At the PET-OMAD-S (machine-learned potential) level, the (110) ScPdAuZn surface [F-43m, no. 216] (9.0 Å thick) shows an E_surf of 1.19 J m-2.

At the r2SCAN+D3(BJ) level, P_N (next to 2 Sc and 3 Y) in YSc₂N₃ [Cmcm, no. 63] (1 in every 18 substituted) shows a calculated max. energy gap near E_F of 1.232 eV and a calculated E_LUMO − E_HOMO of 1.232 eV.

At the HSE06 level, neutral Sr_In (site 3 of 4) in SrMg₂In₉ [P4/mmm, no. 123] (cell size N_atoms = 24) shows a D(E) averaged from about 0.4 eV below to about 0.4 eV above E_F of 0.380 states/eV per atom.

According to r2SCAN+SOC, neutral V_Ba in BaAgSi [Immm, no. 71] (24-atom cell, μ_i = μ_i(pure element)) (remark: doubtful: it includes the strain energy of another functional's geometry) has an E_f of 3.16 eV.

At the EAM (force field) level, Pd₄Au₄Ag [I4/mmm, no. 139] shows an elastic constant C44 of 55.75 GPa, a Poisson's ratio from the Hill-averaged bulk and shear moduli of 0.397, a polycrystalline P-wave velocity of 3.786 km/s, a transverse wave speed c_T in a polycrystalline solid of 1.563 km/s and a Debye temperature (elastic) of 209.4 K.

At the HSE06 level, the (100) SrHN surface [I4mm, no. 107] (9.4 Å thick) shows a height difference between the highest and lowest nuclei in the film of 9.153 Å and a minimum distance between any two atoms of 1.027 Å.

According to HSE06, neutral V_O in MgH₄O₂At₂ [C2/m, no. 12] (cell size N_atoms = 36) has an average outward movement of the atoms coordinating the defect site of -0.610 Å and a maximum host-atom displacement Δr_max of 0.626 Å.

In experiments on WP (Pnma), the volume is 14.39 Å³/atom (diffraction). At the PBEsol level, tungsten phosphide [P-6m2, no. 187] shows a volume per atom of 14.3 Å^3/atom.